Computed values

Calculations on MnFe$_{6}$PtN$_{2}$ [P4/mmm] with DFT (r2SCAN) yield a volume of 11.3 Å³ per atom.
Calculations on FeCrO$_{3}$ [R32] with r2SCAN+U yield a volume of 9.9 Å³ per atom.
With DFT (r2SCAN), we obtain for Cu$_{2}$Ni$_{7}$O$_{9}$ [I4/mmm] a volume of 9.1 Å³ per atom.
With DFT (r2SCAN), we obtain for Fe2TiSi [Fm-3m] a volume of 11.2 Å³ per atom.
Calculations on YZnAsO [R-3m] with DFT (r2SCAN) yield a volume of 17.4 Å³ per atom.
Calculations on NaFeO2 [I-42d] with r2SCAN+U yield a volume of 13.4 Å³ per atom. As measured, NaFeO2 (Pna21) has a volume of 13.60 Å³/atom (diffraction).
Calculations on CuNi$_{3}$O$_{4}$ [P4/mmm] with DFT (r2SCAN) yield a volume of 9.1 Å³ per atom.
With DFT (r2SCAN), we obtain for Mg$_{2}$NiCo$_{2}$Se$_{5}$ [P$\bar{4}$m2] a volume of 23.3 Å³ per atom.